DFT results

CdZnSeTe [P3m1, No. 156] was studied in PBE0, where its calculated smallest direct gap equals 1.194 eV. Within r2SCAN, Nb3AsP2 [Cm] (+1% biaxial strain in the (010) plane) (remark: doubtful: the average over energy may be far from the value at the Fermi level itself, and can even change the other way) is found to have a density of states within about 0.4 eV of the Fermi level of 0.263 states/eV per atom. ordered Zr0.5Ti0.5S2 [P-3m1, No. 164] was studied in PBE+D3(BJ), where its bulk modulus equals 41 GPa. NbWMo2 [Pm, No. 6] (-1.5% isotropic strain within the (001) plane) was studied in PBE, where its lattice constant a equals 5.243 Å, its lattice constant b equals 4.458 Å, its lattice constant c equals 5.615 Å, its density equals 12.04 g/cm³, its mean distance to the nearest neighbour equals 2.721 Å and its shortest distance from Nb to its first shell of neighbours equals 2.739 Å. Within HSE06, PbRuO3 [Pm-3m, No. 221] is found to have a net moment of 0.40 μB per atom. Ti2Ta2Ru5Al [Amm2, No. 38] was studied in MACE-MPA-0 (machine-learned potential), where its volume equals 14.9 Å³ per atom. rock salt YS was studied in PBEsol, where its density equals 4.939 g/cm³, its mean distance to the nearest neighbour equals 2.730 Å, its lattice constant a equals 5.459 Å and its mean distance from the S site to its 6 nearest neighbours equals 2.730 Å. Experimentally, YS (Fm-3m) has a density of 4.95 g/cm³ (cubic, theoretical density) and a = 5.5 Å (NaCl structure). Within r2SCAN, RhCuAl4 [P4/mmm, No. 123] (at a pressure of 10 GPa) is found to have a volume of 15.2 Å³ per atom. GeSi3C3Sn [P3m1, No. 156] (at a pressure of 6 GPa) was studied in r²SCAN+rVV10, where its density of states within about 0.2 eV of the Fermi level equals 0.201 states/eV per atom. Within PBE, Ga3AlN4 [Pmc21] (+3% uniaxial strain along [100]) is found to have a longest distance from N to its first shell of neighbours of 1.992 Å and a mean transverse strain of -0.710 %. Within PBEsol, VTaO4 [P-4m2, No. 115] is found to have a lattice constant a of 3.429 Å, a lattice constant c of 5.005 Å, a density of 8.351 g/cm³ and a mean distance to the nearest neighbour of 1.986 Å. ordered Sc0.5Ga0.5N [P4/mmm, No. 123] (fixed ScInN2 cell) was studied in PBEsol, where its shear modulus (Hill average) equals 85.44 GPa, its Young's modulus (Hill average) equals 204.4 GPa, its elastic constant C11 equals 281.0 GPa, its elastic constant C12 equals -24.10 GPa, its elastic constant C13 equals 85.40 GPa and its elastic constant C33 equals 154.0 GPa. Hg2Mn2N [Cmmm, No. 65] was studied in PET-OMat-S (machine-learned potential), where its highest zone-centre vibration of the computed cell equals 627.4 cm⁻¹. Si2GeN4 [P2_1/m, No. 11] (-2.4% isotropic strain within the (100) plane) was studied in PBEsol, where its calculated band gap equals 3.82 eV. Within PBE, Pt is found to have an elastic constant C44 of 71.11 GPa. In experiments on it, the C44 is 76.5 GPa (fcc). Sr2ZrRuO6 [P4/mmm, No. 123] was studied in SevenNet-0 (machine-learned potential), where its lowest optical phonon at the zone centre (negative if imaginary) equals -78.64 cm⁻¹. Mn2SSe [C2/m] was studied in mBJ (remark: doubtful), where its mean electron mass equals 1.60 electron masses. Within HSE06@PBE, rock salt PbTe [Fm-3m, No. 225] (uniaxial strain ∥ [001]: +2%, transverse dimensions constant) is found to have a calculated band gap of 1.17 eV. Experiment gives unstrained PbTe (rock salt, Fm-3m) a band gap of 0.19 eV (4 K, earlier experiment). Pt3SSe5 [P3m1, No. 156] (+1% isotropic strain within the (0001) plane) was studied in optB88-vdW, where its density of states within about 0.2 eV of the Fermi level equals 0.206 states/eV per atom. Mn3TeO6 [R3, No. 146] was studied in PBE, where its density of states at the Fermi level equals 0.063 states/eV per atom, its spin polarisation near the Fermi level equals -71.34 % and its largest spin moment on one atom equals 4.717 μB. Within PBE+D3(BJ), 1T-VTe2 [P-3m1, No. 164] is found to have a Drude plasma energy (along c) of 1.962 eV, a resistivity times mean free path, ρλ (mean over directions) of 21.43 10⁻¹⁶ Ω m², a resistivity times mean free path, ρλ (in the basal plane) of 16.84 10⁻¹⁶ Ω m² and a resistivity times mean free path, ρλ (along c) of 47.22 10⁻¹⁶ Ω m². Within MEAM (force field), MnFeNi [P3m1, No. 156] is found to have a lowest optical phonon at the zone centre (negative if imaginary) of 94.45 cm⁻¹. Within PET-OMat-S (machine-learned potential), Ti3InN4 [Pm-3m, No. 221] is found to have an energy of formation of -1.04 eV per atom. NiCu2Zn [P4/mmm, No. 123] was studied in PBE, where its volume equals 12.1 Å³ per atom. As measured, it has a volume of 12.01 Å³/atom (diffraction).